Q: What does PBE+D3(BJ) give for a rhombohedral GaAlAsBi(11-20) slab (space group R3m) (film 6.5 angstroms in thickness)?
A: The E_surf is 0.6 J/m^2.

Q: What does r2SCAN meta-GGA give for a monoclinic KSbSe2(001) slab (space group P2/c) (film 12.5 angstroms in thickness) (remark: doubtful: it includes the strain energy of another functional's geometry)?
A: The E_surf is 0.1 J/m^2.

Q: What does PW91 give for an orthorhombic VTiSi4(010) slab (space group Amm2) (film 3.5 angstroms in thickness)?
A: The DOS near EF (about ±0.2 eV) is 1.210 states/eV per atom.

When RhMn (Pm-3m) is measured, the volume is 14.20 Å³/atom (diffraction).
Task: estimate the DFT (PBEsol) result for CsCl-type RhMn.
Answer: cell volume per atom 13 Å³/atom

Task: estimate the HSE06@PBE result for a rhombohedral ZnSiN2(11-20) slab (space group R3m) (film 9.2 angstroms in thickness).
Answer: VBM depth below vacuum 6.4 eV

Q: What does DFT-LDA give for orthorhombic ordered PtGe0.5Si0.5 (space group Pmma) (remark: doubtful: it includes the strain energy of another functional's geometry)?
A: The formation energy from the elements is -0.5 eV per atom.

Q: What does BLYP give for the neutral Cu vacancy (V_Cu) in tetragonal Al4CuPt (space group I422) (simulation box of 24 atoms)?
A: The DOS near EF (about ±0.4 eV) is 0.403 states/eV per atom.

Task: estimate the DFT (PBEsol) result for neutral interstitial vanadium in triclinic VTi3O8 (space group P1) (relative to the pure elements, supercell of 36 atoms).
Answer: formation enthalpy -0.2 eV